First-principles data

formula & space group & system & theory & remark & V/N [Å3/atom] & experiment \\
\hline
ZnSiBi$_{2}$ & P3m1 & - & PET-MAD-S 1.6 (machine-learned potential) & - & 31.1 & - \\
Cs2SnPbCl3Br3 & Pm & at 4.5 GPa & SevenNet-l3i5+D3(BJ) (machine-learned potential) & - & 30.7 & - \\
BaPd$_{2}$P$_{2}$ & P4/mmm & P = 2 GPa & PBEsol & - & 19.5 & - \\
Zr2SiN3 & P-3m1 & - & r2SCAN & - & 10.6 & - \\
CoPt$_{2}$Fe & R$\bar{3}$m & - & EAM (force field) & - & 12.8 & - \\
aluminium & Fm$\bar{3}$m & - & PBEsol & - & 16.1 & volume = 16.60 Å³/atom (diffraction) \\
Ga$_{2}$GeSiO$_{7}$ & Cm & - & SevenNet-0+D3(BJ) (machine-learned potential) & - & 11.2 & - \\
HfZrGe2O8 & Pm & - & SevenNet-0 (machine-learned potential) & - & 11.7 & - \\
CuPdNiIn & F$\bar{4}$3m & - & PBE & - & 14.7 & - \\
Sr3ZrHf2O9 & P4/mmm & - & PBE & - & 14.4 & - \\
MnSb & P63/mmc & - & PBEsol & - & 19.1 & volume = 21.26 Å³/atom (diffraction) \\
Hf$_{2}$ZrGeO$_{8}$ & P2 & - & PET-OMat-S (machine-learned potential) & - & 13.4 & - \\
TiW$_{2}$AlCo$_{8}$ & P3m1 & - & SevenNet-l3i5 (machine-learned potential) & - & 12.0 & - \\
Na$_{4}$FeO$_{3}$ & Cc & antiferromagnetic order between adjacent (001) planes & PBEsol & - & 14.8 & Na4FeO3 (Cc): volume = 14.99 Å³/atom (diffraction) \\
cobalt tetraphosphide & Immm & P = 12 GPa & SevenNet-l3i5 (machine-learned potential) & doubtful: it relaxed to a cell whose proportions differ from the given one's by over 8% & 12.3 & - \\
NiPt & I4$_{1}$/amd & - & PBE & - & 13.4 & - \\
PbBiO$_{2}$Cl & Cmcm & biaxially strained by -1% in the (100) plane & PBEsol & - & 18.8 & unstrained PbBiO2Cl (Cmcm): volume = 19.49 Å³/atom (diffraction) \\
CdMnSe$_{2}$ & R$\bar{3}$m & uniaxial [0001] strain of +0.75% & MACE-MPA-0 (machine-learned potential) & - & 22.2 & - \\
HfMoCN & P3m1 & - & PBE & - & 11.3 & - \\
rock-salt MgSe & Fm-3m & - & PBEsol & - & 20.2 & - \\
TiTaRu$_{2}$ & P4/mmm & uniaxial [001] strain of +1% & SCAN & - & 14.8 & - \\
Zn$_{3}$Se$_{2}$Te & Imm2 & - & PBE & - & 25.4 & - \\
TaMoC$_{2}$ & R$\bar{3}$m & - & PBE & - & 10.8 & - \\
RuCo2Ni2Si10 & I4mm & at 8 GPa & GFN1-xTB (tight binding) & - & 13.8 & - \\
4H-barium ruthenium trioxide & P6$_{3}$/mmc & - & PBE & - & 14.1 & BaRuO3 (R-3m): volume = 13.78 Å³/atom (diffraction) \\
GeSi2O6 & C222 & at 6 GPa & PET-OMat-S+D3(BJ) (machine-learned potential) & - & 14.0 & - \\
KScTi$_{2}$O$_{6}$ & Amm2 & - & LAK & - & 12.1 & - \\
MoAl3 & I4/mmm & -0.8% uniaxial strain along [110] & r2SCAN & - & 14.8 & unstrained MoAl3 (Cm): volume = 15.11 Å³/atom (diffraction) \\
HgTe & P63mc & - & PET-OMat-S+D3(BJ) (machine-learned potential) & - & 35.2 & HgTe (F-43m): volume = 33.85 Å³/atom (diffraction) \\
cubic caesium tin bromide & - & biaxially strained by +1% in the (110) plane & PBEsol & - & 39.0 & - \\
ordered In$_{0.5}$Al$_{0.5}$P$_{0.5}$Sb$_{0.5}$ & Pmm2 & uniaxial [100] strain of +0.75% & PET-OMat-S (machine-learned potential) & - & 28.1 & - \\
Sr2CdWO6 & Imm2 & - & PBEsol & - & 13.9 & - \\